Computed values

At the LDA level, a nanosheet of SnCdSSe shows a lowest optical phonon frequency at Γ (imaginary shown as negative) of 59.39 1/cm.

At the MACE-MPA-0 (machine-learned potential) level, AlB2N2P [P3m1] shows a formation energy per atom of -0.62 eV per atom.

At the PET-MAD-S 1.6 (machine-learned potential) level, Na2SiO3 [Cmc2_1] (under biaxial strain of -2.4% in the (010) plane) shows a volume of 12.4 Å³ per atom. Measurements on unstrained Na2SiO3 (Cmc21) find a volume of 12.58 Å³/atom (diffraction).

According to rev-vdW-DF2, Fe3SSe2 [P4/nmm] has a magnetic moment of 0.01 μB per atom.

At the MACE-MPA-0 (machine-learned potential) level, CoNiB [Ima2] (under biaxial strain of -0.5% in the (001) plane) shows a strain energy Es of 0.534 meV atom⁻¹ and a direction-averaged in-plane stress σip (positive for tension) of -1.970 GPa.

According to GGA-PBE, a sheet of SnPt2SSe5 (+1% uniaxial strain in its plane, at right angles to a shortest lattice vector) has a strain energy Es of 0.760 meV atom⁻¹ and a uniaxial membrane stress (negative in compression) of 0.649 N/m.

At the HSEsol level, Pb5SnS3Se3 [Cm] shows a computed energy band gap of 0.39 eV.

According to GGA-PBEsol, Sr2BiTaO6 [I4/m] has a computed energy band gap of 2.65 eV.

According to PET-OMAD-S (machine-learned potential), Ga3InSb4 [P-43m] has a formation energy per atom of -0.10 eV per atom.

At the TPSS level, CdZn2S3 [P3m1] shows a reciprocal of the direction-averaged inverse hole effective mass of 0.523 m_0.

At the EAM (force field) level, Co2Ni3Cu2 [R3m] (under biaxial strain of -2% in the (0001) plane) shows a strain energy Es of 10.45 meV atom⁻¹ and a direction-averaged in-plane stress σip (positive for tension) of -7.833 GPa.

According to GGA-PBE, Tb2NiGa12 [P4/nbm] has a formation energy per atom of -0.37 eV per atom.

At the r²SCAN level, YSc2Al2N5 [R-3m] shows an effective mass of electrons of 0.34 m_0.

According to GGA-PBE, a nanosheet of GeBiInSe4 has a computed Eg^dir of 0.602 eV.

At the vdW-DF-cx level, LaIrSi3 [I4mm] (under biaxial strain of -0.75% in the (110) plane) shows a volume of 17.9 Å³ per atom. In the lab, unstrained LaIrSi3 (I4mm) shows a volume of 18.04 Å³/atom (diffraction).

According to GGA-PBE, CuPt-ordered InGaSb2 (external pressure of 8 GPa) has a lowest optical phonon frequency at Γ (imaginary shown as negative) of 20.02 1/cm.

According to GGA-PBEsol, a sheet of MgCdCl4 (+2% uniaxial strain in its plane, at right angles to a shortest lattice vector) (remark: without LO-TO splitting) has a highest Γ-point phonon frequency of 329 1/cm.

According to optB86b-vdW, Mg4As2O9 [P-3] (P-3 order with 67% unlike pairs) (remark: doubtful: it includes the strain energy of another functional's geometry) has an E_rel (reference: P-3c1 ordering, 50% unlike pairs) of 54.14 meV atom⁻¹.

At the SevenNet-0 (machine-learned potential) level, CdHgZn2S4 [P3m1] (under biaxial strain of -1.2% in the (0001) plane) shows a volume of 22.9 Å³ per atom.

At the GGA-PBEsol level, Ga6P5As [P3m1] (remark: doubtful) shows a mean high-frequency relative permittivity of 10.76 and a polarization-averaged long-wavelength refractive index of 3.280.

At the GGA-PBEsol level, InGa3N2As2 [Pm] (under biaxial strain of +2.25% in the (001) plane) shows an a-axis length of 6.207 Å, a cell parameter along the b axis of 3.660 Å, a c lattice constant of 6.291 Å, a calculated density of 5.833 g/cm^3, an average nearest-neighbor distance of 2.146 Å and a shortest Ga–X distance (X in the first shell) of 1.988 Å.

At the GGA-PBE level, Cu2NI [I-4m2] shows a density of electronic states g(E) within roughly 0.2 eV on either side of the Fermi level of 0.673 states/eV per atom and a Fermi-surface average of vF of 3.463 10⁵ m/s.

At the GGA-PBE level, GeTiO4 [P-42_1m] (under biaxial strain of -0.8% in the (001) plane) shows an εzz (z normal to the (001) plane) of 0.555 %.

At the GGA-PBEsol level, B1 TaC shows a volume of 10.9 Å³ per atom. As measured, TaC (Fm-3m) has a volume of 11.04 Å³/atom (diffraction).

At the MACE-MPA-0 (machine-learned potential) level, KLaZr2O6 [P4/mmm] (remark: without LO-TO splitting) shows a highest Γ-point phonon frequency of 761 1/cm.

According to GGA-PBEsol, Cu3Ag3Sn2 [Pmm2] (under biaxial strain of +2% in the (001) plane) has a density of electronic states g(E) within roughly 0.2 eV on either side of the Fermi level of 0.260 states/eV per atom and a direction-averaged in-plane stress σip (positive for tension) of 2.232 GPa.

At the r²SCAN level, GeSi5 [Amm2] shows a volume of 20.5 Å³ per atom.

According to GGA-PBE, SrCuFeO3 [P2/m] has a computed energy band gap of 0.00 eV.

According to GGA-PBE, SnSi3O8 [C2] has an effective mass of electrons of 0.80 m_0.

At the LAK level, IrAgCd4Al2 [R3m] (external pressure of 20 GPa) shows a density of electronic states g(E) within roughly 0.2 eV on either side of the Fermi level of 0.221 states/eV per atom.

At the GGA-PBE level, Fe3PtPdNi [Pmm2] shows a volume of 13.1 Å³ per atom.

At the optB86b-vdW level, perovskite-type Mn4C (under biaxial strain of -1% in the (111) plane) (remark: doubtful) shows a volume of 10.4 Å³ per atom.